Simulation summary

## Sn2GeSe6 (P-31m), sheet, 1 layer
HSE06@PBE results
VBM depth below vacuum: 6.25 eV

## HfSSe (P3m1, #156), sheet, 3 layers
PBE+D3(BJ) results
VBM depth below vacuum: 5.68 eV

## SnGeSeTe (1 1 0) (P4mm, #99), 5.9 Å film
HSE06@PBE results
remark: doubtful: the step to a band edge, which was taken from another method's bands, may not hold here
VBM depth below vacuum: 4.40 eV

## In2SeS (P3m1, #156), sheet, 4 layers
DFT (LDA) results
remark: doubtful
VBM depth below vacuum: 6.11 eV

## InAlN2 (11-20) (P3m1, #156), 9.9 Å film
DFT-PBEsol results
VBM depth below vacuum: 5.34 eV

## ZB GaAs (1 1 0), 4.1 Å film
revPBE+D3 results
VBM depth below vacuum: 5.04 eV
experiment: ionisation energy = 5.47 eV (single crystal, (110) face, cleaved surface, photoelectric yield spectra)

## SbVC2 (R3m), sheet, 1 layer
DFT (LDA) results
remark: doubtful
VBM depth below vacuum: 6.19 eV

## Cu2GaAlO4 (P-3m1), (10-10) surface, 12.6 Å film
HSE03 results
VBM depth below vacuum: 5.65 eV

## Mg3P2 (P-3m1), (11-20) surface, 8.3 Å film
DFT-PBEsol results
VBM depth below vacuum: 4.37 eV

## cristobalite-like GeSe2 (1 1 0) (I-42d, #122), 14.3 Å film
DFT (LDA) results
VBM depth below vacuum: 6.25 eV

## 4H-Ge (P63/mmc), (0001) surface, 6.6 Å film, hydrogen-capped
HSEsol results
VBM depth below vacuum: 5.03 eV

## Mo4SeS3Te4, tantalum substituting for molybdenum (Ta_Mo) (next to 2 S, 1 Se and 3 Te) in a sheet, 1 in 16
DFT (LDA) results
remark: doubtful
VBM depth below vacuum: 5.79 eV

## BaBiO2Cl (Cmcm), (100) surface, 8.7 Å film
DFT (LDA) results
VBM depth below vacuum: 4.92 eV

## rock-salt PbSe (1 1 0), 13.2 Å film
WC results
VBM depth below vacuum: 4.61 eV

## half-Heusler YPtBi (1 1 0), 4.8 Å film
DFT-r2SCAN results
VBM depth below vacuum: 3.46 eV

## cubic CdTe (1 1 0), 13.8 Å film
HSE06@PBE results
VBM depth below vacuum: 5.64 eV
experiment: ionisation energy = 5.78 eV ((110) face)